First-principles data

HfSiC2 (space group P6_3mc)
functional: SCAN
calculated band gap: 1.43 eV

BiIn2FeO6 (space group R3)
functional: r2SCAN
remark: not the ground state
elastic constant C33: 193.8 GPa
elastic constant C44: 55.81 GPa
largest spin moment on one atom: 4.033 μB
Poisson's ratio (Hill average): 0.347
longitudinal speed of sound in a polycrystal: 5.628 km/s
transverse speed of sound in a polycrystal: 2.723 km/s

L10 VRh, at a pressure of 12 GPa
functional: rMS-RPBEl
density of states within about 0.2 eV of the Fermi level: 0.998 states/eV per atom
mean Fermi velocity: 4.677 10⁵ m/s

Nb6AlGa (space group Amm2)
functional: r2SCAN
reflectance at 589 nm: 58.49 %
refractive index at 589 nm: 3.571
extinction coefficient at 589 nm: 3.677
refractive index at 193 nm: 1.461
extinction coefficient at 193 nm: 2.318

Mg2SeS (space group Pmc2_1)
functional: HLE17
hole mass (harmonic mean over directions): 1.224 m_e
median energy of the optical transitions: 7.767 eV

UNi4Zn (space group F-43m), (001)-plane biaxial strain: +1.6%
functional: r2SCAN+SOC
volume: 13.3 Å³ per atom

Ta3Si5C8 (space group P3m1)
functional: MACE-MPA-0 (machine-learned potential)
formation energy: -0.02 eV per atom

Nb (space group Im-3m), +0.8% biaxial strain in the (110) plane
functional: r2SCAN
density of states within about 0.2 eV of the Fermi level: 1.482 states/eV per atom
mean Fermi velocity: 5.724 10⁵ m/s
energy relative to the unstrained cell: 0.649 meV/atom
mean in-plane stress, positive in tension: 1.153 GPa

Ba4AgAu2Bi (space group R-3m), in the unit cell of Ca4AgAu2Bi
functional: HSE06
density of states within about 0.2 eV of the Fermi level: 0.402 states/eV per atom

V2Pt3S4Se6 (space group P3m1), (0001)-plane biaxial strain: -0.75%
functional: PBEsol+DMFT
largest lasting moment of a d shell in the paramagnet: 1.350 μB
largest instantaneous moment of a d shell: 2.092 μB
mass enhancement of the quasiparticles: 2.102

Ag2LiSbS4 (space group I-42m)
functional: WC
lowest optical phonon at the zone centre (negative if imaginary): 27.20 cm⁻¹

SeO2 (space group Pmc21)
functional: r2SCAN+D3(BJ)
volume: 14.0 Å³ per atom
lab value: SeO2 (P42/mbc): volume 14.65 Å³/atom (173 K, diffraction)

Hf2SnS2Se4 (space group P3m1)
functional: GLLB-SC
hole mass (harmonic mean over directions): 0.313 m_e

Ta4B3P (space group R-3m)
functional: PBEsol
lowest optical phonon at the zone centre (negative if imaginary): 95.00 cm⁻¹

Lu9ZnGa2 (space group Cmmm)
functional: r2SCAN
remark: without LO-TO splitting
highest zone-center phonon frequency: 158 cm⁻¹

KLaO2 (space group P6_3/mmc), in the unit cell of KYO2
functional: mBJ
hole mass (harmonic mean over directions): 2.391 m_e

In4B3P7 (space group Imm2), at 6 GPa
functional: WC
calculated band gap: 0.25 eV

Te2SeSO8 (space group Cm)
functional: DD-r2SCANH
calculated smallest direct gap: 5.301 eV

Np2Se5 (space group P42/nmc)
functional: PET-OMat-S (machine-learned potential)
volume: 23.0 Å³ per atom
lab value: volume 22.57 Å³/atom (100 K, diffraction)

LaRuMnSi2 (space group I-4m2)
functional: PET-OMat-S (machine-learned potential)
bulk modulus: 115 GPa

Co3Zn2B2 (space group Cmmm), without spin polarization
functional: r2SCAN
remark: doubtful: it includes the strain energy of another functional's geometry
energy relative to the ferromagnetic start: 129.1 meV per Co atom

CaInI3 (space group R3m)
functional: SCAN
remark: doubtful: it includes the strain energy of another functional's geometry
formation energy: -1.38 eV per atom

MgVO3 (space group Cmcm), (010)-plane biaxial strain: -1%
functional: PBEsol
volume: 13.7 Å³ per atom
lab value: unstrained MgVO3 (Cmmm): volume 13.88 Å³/atom (diffraction)

Co4FePtNi12 (space group P-1), uniaxially strained by -2% along [100]
functional: r2SCAN
net magnetic moment: 1.08 μB per atom